Calculated properties

| crystal | space group | case | theory | remark | result | experimental value |
|---|---|---|---|---|---|---|
| HfZrTi2N4 | I-4m2 | - | r2SCAN | without LO-TO splitting | top optical phonon 568 cm-1 | - |
| rock-salt silver chloride | Fm-3m | at 4 GPa | PBEsol | - | hole mass (harmonic mean over directions) 0.581 m_e; shear modulus (Hill average) 7.67 GPa; Young's modulus (Hill average) 22.28 GPa; elastic constant C11 115.3 GPa; elastic constant C12 58.27 GPa | AgCl (Fm-3m) at ambient pressure: shear modulus 7.1 GPa, Young's modulus 20 GPa, C11 60.1 GPa (single crystal, 293 K, ultrasonic); AgCl (NaCl type, Fm-3m) at ambient pressure: C12 36.11 GPa (single crystal, 300 K, adiabatic) |
| InTe | Fm-3m | - | PBE+D3(BJ) | - | volume 30 Å³/atom | volume 29.22 Å³/atom (diffraction) |
| calcium carbide-I | - | +3% uniaxial strain along [110], other dimensions held | PET-OMat-S (machine-learned potential) | - | energy relative to the unstrained cell 3.836 meV/atom; uniaxial stress, positive in tension 2.455 GPa | - |
| RuNiSi2 | P4/mmm | - | SCAN | - | volume 12 Å³/atom | - |
| β-tellurium trioxide | - | - | HSE06 | - | computed smallest direct gap 2.842 eV | - |
| w-boron nitride | - | at 16 GPa | PET-OMAD-S (machine-learned potential) | without LO-TO splitting | top optical phonon 1164 cm-1 | BN (hexagonal, AA' stacking, P63/mmc) at ambient pressure: highest zone-centre phonon 1366 cm⁻¹ (Raman spectroscopy) |
| Zr3Si | Pm-3m | - | PBEsol | - | volume 19 Å³/atom | - |
| MgHgS2 | P-4m2 | - | PBE | - | hole mass (harmonic mean over directions) 0.360 m_e | - |
| WC-type molybdenum phosphide | - | +1.6% uniaxial strain along [0001] | r2SCAN | - | volume 15 Å³/atom | unstrained MoP (P-6m2): volume 14.35 Å³/atom (diffraction) |
| alpha-titanium | P63/mmc | - | PBE | - | volume 17 Å³/atom | volume 17.66 Å³/atom (diffraction) |
| cristobalite-like boron phosphate | - | at 4.5 GPa | PBE0@PBE | - | computed band gap 10.5 eV | - |
| magnesium metagermanate ilmenite | - | at 8 GPa | PET-OMAD-S (machine-learned potential) | - | shear modulus (Hill average) 106.3 GPa; Young's modulus (Hill average) 272.8 GPa; elastic constant C11 394.1 GPa; elastic constant C12 163.5 GPa; elastic constant C13 121.2 GPa; elastic constant C33 310.4 GPa | - |
| TaMoCN | P3m1 | - | PBE | - | density of states within about 0.2 eV of the Fermi level 0.263 states/eV per atom; mean Fermi velocity 3.696 10⁵ m/s | - |
| cubic boron arsenide | F-43m | +2.4% biaxial strain in the (111) plane, other dimensions held | PBEsol | - | hole mass (harmonic mean over directions) 0.246 m_e; energy relative to the unstrained cell 16.82 meV/atom; mean in-plane stress, positive in tension 8.195 GPa | - |
| cristobalite-type boron arsenate | - | - | r2SCAN | - | volume 11 Å³/atom | volume 11.26 Å³/atom (diffraction) |
| Zr2Ag | I4/mmm | +1.5% biaxial strain in the (001) plane, other dimensions held | EAM (force field) | doubtful: it relaxed to a cell whose proportions differ from the given one's by over 8% | energy relative to the unstrained cell 6.846 meV/atom; mean in-plane stress, positive in tension 3.325 GPa | - |
| zinc-blende gallium phosphide | F-43m | -2.4% biaxial strain in the (001) plane | PBE+D3(BJ) | - | volume 20 Å³/atom | unstrained GaP (F-43m): volume 20.24 Å³/atom (diffraction) |
| hexagonal tungsten carbide | P-6m2 | +2.25% biaxial strain in the (10-10) plane, other dimensions held | PBEsol | - | phonon-limited resistivity at 300 K 14 μΩ cm | unstrained WC (WC type, P-6m2): resistivity 19.2 μΩ cm |
| InAlN2 | R3m | - | PBE | - | volume 13 Å³/atom | - |
| Ga3AlP4 | I-42m | - | LDA | doubtful | mean electron mass 0.35 m_e | - |
| B1 niobium carbide | - | - | PBEsol | - | bulk modulus 322 GPa | bulk modulus 320 GPa (298 K, isothermal) |
| ZB gallium arsenide | - | +2.4% uniaxial strain along [110] | GFN1-xTB (tight binding) | - | volume 24 Å³/atom | unstrained GaAs (F-43m): volume 22.59 Å³/atom (diffraction) |
| delta-AuSn | P63/mmc | +3% biaxial strain in the (11-20) plane | PBEsol | - | strain normal to the (11-20) plane -4.104 % | - |
| sphalerite (zinc sulfide) | - | -1.5% biaxial strain in the (001) plane | optB88-vdW | - | volume 20 Å³/atom | unstrained ZnS (F-43m): volume 19.84 Å³/atom (diffraction) |
| KTlO2 | R-3m | - | LDA | - | volume 15 Å³/atom | - |
| MgZn2S3 | I-4m2 | - | HSE06@PBE | - | computed band gap 3.7 eV | - |
| Cu3Au-type PdCu3 | - | - | EAM (force field) | - | volume 13 Å³/atom | volume 12.56 Å³/atom (diffraction) |
| antifluorite Na2S | Fm-3m | +2% biaxial strain in the (001) plane, other dimensions held | PBE | - | computed smallest direct gap 2.394 eV | - |
| Be | P63/mmc | at 2.5 GPa | r2SCAN | without LO-TO splitting | top optical phonon 724 cm-1 | - |
| antifluorite potassium selenide | - | at 2 GPa | PBEsol on HSE06 bands + SOC | - | electron mobility at 300 K (mean over directions) 68.11 cm²/(V s) | - |
| cassiterite (tin dioxide) | - | at 1.5 GPa | PBEsol | - | elastic constant C13 149.5 GPa; elastic constant C33 411.7 GPa; elastic constant C44 90.02 GPa; Poisson's ratio (Hill average) 0.308 | SnO2 (P42/mnm) at ambient pressure: C13 155.5 GPa (single crystal), C33 449 GPa (single crystal, ultrasonic pulse superposition), C44 103 GPa (single crystal, ultrasonic pulse superposition), Poisson's ratio 0.29 (single crystal, Voigt-Reuss-Hill average of ultrasonic elastic constants) |